crystal & space group & system & method & remark & result & measured \\
\hline
PdSnTeSe3 & P21 & - & r2SCAN meta-GGA & - & lattice constant a 6.579 Å; lattice constant b 6.156 Å; lattice constant c 7.919 Å; density 6.108 g/cm³; mean distance to the nearest neighbour 2.547 Å; β of the conventional cell 91.07 ° & - \\
orthorhombic AlBiTe & Pnma & - & M06-2X & - & calculated smallest direct gap 3.366 eV & - \\
rhombohedral FeCuBi₂O₆ & R3 & - & LDA+U & not the ground state; doubtful & largest spin moment on one atom 3.610 μB & - \\
trigonal Cd₂ZnS₂Te & P3m1 & - & HSE06 hybrid DFT & - & calculated smallest direct gap 0.545 eV & - \\
Sr2Cr2O5 & Pmmm & - & optPBE-vdW & - & calculated band gap 0.00 eV & - \\
orthorhombic Co₂Ni₃Si₁₀ & Immm & +2.4% biaxial strain in the (001) plane & r2SCAN meta-GGA & - & volume 13.1 Å³/atom & - \\
orthorhombic SrLaVO₄ & Cmmm & - & DFT (PBEsol) & - & energy of formation -2.97 eV/atom & - \\
tetragonal Mn₈Sn & I4/mmm & -1% uniaxial strain along [001] & r2SCAN meta-GGA & - & mean transverse strain 0.376 % & - \\
hexagonal WSe₂ & P6̄m2 & at 2 GPa & HSE06+D3 & doubtful & hole mass (harmonic mean over directions) 0.950 m_e & WSe2 (single layer, P63/mmc): hole mass 0.54 m_e (monolayer, film, ARPES) \\
PdGaSn & R3m & - & PBEsol+DMFT & - & largest lasting moment of a d shell in the paramagnet 0.000 μB; largest instantaneous moment of a d shell 0.679 μB; mass enhancement of the quasiparticles 1.007 & - \\
cubic CoRu₂Sb & Fm3̄m & +3% biaxial strain in the (111) plane, other dimensions held & HSE06 hybrid DFT & - & calculated band gap 0.00 eV & - \\
cubic CO₂ & Pa3̄ & at 2 GPa & SevenNet-l3i5+D3(BJ) (machine-learned potential) & - & lowest optical phonon at the zone centre (negative if imaginary) 69.98 cm⁻¹ & - \\
WCoPt2 & I4/mmm & spins ferromagnetic & DFT (PBEsol) & - & net moment 0.13 μB/atom & - \\
orthorhombic SrCu₃InS₄ & Ama2 & - & r2SCAN meta-GGA & - & mean electron mass 0.24 m_e & - \\
zinc-blende CdSe & F-43m & - & DFT (PBEsol) & without LO-TO splitting & top optical phonon 168 cm-1 & zone-centre TO phonon 169 cm⁻¹ (zincblende, 300 K) \\
orthorhombic BaTiO₃ & - & - & GW (G₀W₀@PBE) & - & calculated band gap 3.88 eV & BaTiO3 (perovskite): band gap 3.2 eV (approximate, undoped) \\
orthorhombic Ni₃B₂ & Immm & +2% uniaxial strain along [001] & r2SCAN meta-GGA & - & density of states within about 0.2 eV of the Fermi level 0.339 states/eV per atom; energy relative to the unstrained cell 1.911 meV/atom; uniaxial stress, positive in tension 3.757 GPa & - \\
rhombohedral GaB₄NP₄ & R3m & - & AM05 & - & density of states within about 0.2 eV of the Fermi level 0.124 states/eV per atom & - \\
BiVCl6 & R-3 & -1% uniaxial strain along [0001] & DFT-LDA & - & volume 22.0 Å³/atom & - \\
CaMoSe4 & I41/a & - & HSE06 hybrid DFT & - & energy of formation -0.73 eV/atom & - \\
triclinic C₅H₃ClN₂O₂ & P1 & at 2 GPa & rVV10 & - & volume 10.2 Å³/atom & C5H3ClN2O2 (P1) at ambient pressure: volume 11.50 Å³/atom (100 K, diffraction) \\
rhombohedral NaYSSe & R3m & - & mBJ & - & calculated smallest direct gap 3.556 eV & - \\
monoclinic C₆H₆N₂O₄S & Cc & at 4.5 GPa & rVV10 & doubtful & hole mass (harmonic mean over directions) 2.093 m_e & - \\
tetragonal Sc₃Ni₂Ag & P4/mmm & - & DFT (PBEsol) & without LO-TO splitting & top optical phonon 263 cm-1 & - \\
orthorhombic ordered Ba₀.₅Ca₀.₅Cd₂As₂ & Cmmm & - & AK13 & - & mean electron mass 0.32 m_e & - \\
tetragonal Mg₂ZrAu & I4/mmm & - & r2SCAN-L & - & density of states within about 0.2 eV of the Fermi level 0.410 states/eV per atom & - \\
tetragonal AuCd₂AlTe₄ & I4̄2m & - & HSE06 hybrid DFT & - & calculated band gap 1.27 eV & - \\
Mg3Pb3Cu4In4 & C2/m & C2/m order with 100% unlike pairs & PET-OMAD-S (machine-learned potential) & - & volume 20.7 Å³/atom & - \\
trigonal BaIrPbO₆ & P312 & - & HSE06 hybrid DFT & doubtful: it includes the strain energy of another functional's geometry & energy of formation -1.20 eV/atom & - \\
tetragonal TaW₆Al & P4/mmm & - & MACE-MPA-0 (machine-learned potential) & without LO-TO splitting & top optical phonon 279 cm-1 & - \\
TiSn3S6Se2 & R-3m & - & PET-OMAD-S (machine-learned potential) & - & shear modulus (Hill average) 24.56 GPa; Young's modulus (Hill average) 60.71 GPa; elastic constant C11 69.23 GPa; elastic constant C12 19.82 GPa; elastic constant C13 20.89 GPa; elastic constant C33 85.00 GPa & - \\
cubic GaFe & Pm3̄m & - & GAM & doubtful: it relaxed to a cell whose proportions differ from the given one's by over 8% & volume 13.1 Å³/atom & GaFe (R-3m): volume 13.33 Å³/atom (diffraction) \\